Task: estimate the DFT (PBEsol) result for Mg7S2Se2Te3 (R3m).
Answer: calculated smallest direct gap 1.378 eV

Q: What does HSE06 hybrid DFT give for BaF2 (P6_3/mmc) (4 GPa)?
A: The calculated smallest direct gap is 8.095 eV, the hole mass (harmonic mean over directions) is 2.161 m_e and the median energy of the optical transitions is 15.40 eV.
Experiment gives BaF2 (Fm-3m) at ambient pressure a smallest direct gap of 11.0 eV (far-UV reflectance).

Task: estimate the DFT (PBEsol) result for MgCd2Zn3Te6 (P3m1).
Answer: calculated smallest direct gap 0.900 eV

Task: estimate the DFT (PBEsol) result for demicheleite-(I) (BiIS).
Answer: calculated smallest direct gap 1.711 eV
Experimentally, BiIS (Pnma) has a smallest direct gap of 1.63 eV (room-temperature photoluminescence peak).

Task: estimate the HSE06 hybrid DFT result for β′-MoO3.
Answer: calculated smallest direct gap 2.449 eV
In the lab, MoO3 (orthorhombic alpha-MoO3, Pnma) shows a smallest direct gap of 3.2 eV (nanostructure, diffuse reflectance spectroscopy).

Q: What does MVS give for Al4As3BSb2 (Cm)?
A: The calculated smallest direct gap is 1.222 eV.

Q: What does DD-r2SCANH give for C6H4ClNO (P2_1) (-2% equibiaxial strain in (100))?
A: The calculated smallest direct gap is 3.165 eV.

Task: estimate the r2SCAN meta-GGA result for Ag3CuS2 (I4_1/a) (+1.6% equibiaxial strain in (001)).
Answer: calculated smallest direct gap 1.442 eV
As measured, Ag3CuS2 (I41/amd) has an optical gap of 1.05 eV (at room temperature, by diffuse reflectance, on a powder).

Q: What does HSE06 hybrid DFT give for Ca2Sr2SiGe (P-4m2) (at 1.5 GPa)?
A: The calculated smallest direct gap is 0.817 eV.

Task: estimate the GW (G₀W₀@HSE06) result for Ge2SeTe (Pmn21).
Answer: calculated smallest direct gap 1.112 eV

Q: What does HSE06@PBE give for chalcopyrite MgN2Si ((001)-plane biaxial strain: +2.4%, cell clamped out of plane)?
A: The calculated smallest direct gap is 4.945 eV.
In experiments on MgN2Si (Pna21), the smallest direct gap is 6.35 eV (film, optical transmittance).

Task: estimate the AM05 result for CaO3Sn (I4/mcm) (lattice fixed to that of SrSnO3).
Answer: calculated smallest direct gap 1.831 eV